Formula  Symmetry  observed  Method  Cell volume per atom [Å³/atom]
LiNdTi2O6  Pmc21, no. 26  -  r²SCAN+rVV10  11.1
BiSc3S6  P21/m, no. 11  -  r²SCAN+rVV10  20.8
Th2Cu2Sn  P4/mbm, no. 127  -  r²SCAN+rVV10  22.4
Ca14CdZnO16  Pmmm  -  r²SCAN+U  13.5
Cu4HfTe4  P-43m  -  r²SCAN+rVV10  24.4
Y5AsS4  I4/m, no. 87  -  r2SCAN  21.8
Hf4CN  Imma  -  r2SCAN  15.9
Hf4C3N  Pm-3m, no. 221  -  r2SCAN  12.2
SrZn2Sb2  P-3m1, no. 164  volume = 27.06 Å³/atom (diffraction)  PBEsol  26.4
Sr2Ni  C2/m  -  r²SCAN+rVV10  36.6
Pb2O3  P21/c  volume = 15.28 Å³/atom (diffraction)  r2SCAN  15.6
Fe2Zn  P-3m1, no. 164  -  r2SCAN  12.1
Sr8AuN4  R-3m, no. 166  -  r²SCAN+rVV10  28.1
TmTa2N4  Cmcm  -  r2SCAN  11.5
CdCrO4 (cadmium chromate)  Cmcm, no. 63  volume = 14.29 Å³/atom (diffraction)  r²SCAN+rVV10  14.0
smirnite (Bi2O2(TeO3))  -  volume = 16.48 Å³/atom (diffraction)  r²SCAN+D4  16.4
PbGeTeO6  P312  -  r2SCAN  13.7
Sc4Bi3Te  Cmmm, no. 65  -  r²SCAN+rVV10  26.4
Cu2GeTeSe2  Cmc21, no. 36  -  HSEsol  22.6
WRu3  P63/mmc, no. 194  -  r2SCAN  14.0
wurtz-kesterite copper zinc tin sulfide  -  Cu2ZnSnS4 (I-4): volume = 20.02 Å³/atom (293 K, diffraction)  r2SCAN  19.8
RuSn  P213  -  r2SCAN  17.1
Pu6In2C  Fm-3m, no. 225  -  r2SCAN  25.1
MgMnTe2  P-4m2, no. 115  -  r²SCAN+rVV10  32.1
NaZn2GaTe4  I-42m, no. 121  -  r2SCAN  31.4
K4Nb15O24  C2/m, no. 12  -  r2SCAN  13.1
B-phase vanadium dioxide  -  volume = 11.42 Å³/atom (diffraction)  r²SCAN+U  11.4
Sr7Au5  C2/m, no. 12  -  r2SCAN  35.0
TiTa2C3  Immm, no. 71  -  r2SCAN  10.8
Ho2NiSi  Amm2, no. 38  -  r2SCAN  20.7
half-Heusler HfPtSn  -  volume = 20.94 Å³/atom (diffraction)  r²SCAN+rVV10  21.1
Mg5In3  Fmmm, no. 69  -  optB86b-vdW  22.7